Calculations on half-Heusler MnPtSn (space group F-43m) with DFT (r2SCAN) yield a net magnetic moment of 1.33 μB/atom. Experimentally, it has a saturation moment per atom of 1.17 μB (ground state).
With DFT (r2SCAN), we obtain for beta-FeB a formation energy of -0.25 eV/atom. In experiments on FeB (Pnma), the formation enthalpy is -71.1 kJ/mol (298 K).
With r2SCAN0, we obtain for Be2SiO4 (space group R-3) a computed band gap of 9.16 eV. As measured, it has a band gap of 8.5 eV (single crystal, 300 K, estimate from VUV reflection and luminescence excitation spectra).
Calculations on CuP2 (space group P21/c) with LAK yield a lattice constant a of 5.846 Å, a lattice constant b of 4.868 Å, a lattice constant c of 7.636 Å and a cell angle β of 112.22 degrees. Measurements on CuP2 (P21/c) find a = 5.8, b = 4.806, c = 7.526 Å (X-ray diffraction, on the paper's own axes).